DFT results

Measurements on Ba7Al13 (P-3m1) find a volume of 27.82 Å³/atom (293 K, diffraction). We ran r2SCAN meta-GGA on Ba7Al13 in P-3m1 and found that its atomic volume is 27.3 Å^3/atom.